DFT results

crystal; space group; case; theory; volume [Å³/atom]; expt.
ZnMgNI; R3m; -; PBE; 17.6; -
MoIrO5; Amm2; -; r2SCAN; 13.1; -
defect chalcopyrite Ga2HgSe4; I-4; -1% (110) biaxial strain; r2SCAN; 25.8; -
Zn4S3Se; P3m1; -; PBEsol; 20.0; -
10H-ZnS; -; P = 1.5 GPa; PET-MAD-S 1.6 (machine-learned potential); 19.2; ZnS (10-layer polytype, P63mc) at ambient pressure: volume = 19.76 Å³/atom (diffraction)
GaSc4YN6; Cm; +1% (100) biaxial strain; PBEsol; 11.7; -
Al2YbGdO6; P-3m1; -; PBEsol; 11.6; -
beta-Ge3N4; -; initial structure: P63; PBEsol; 12.6; -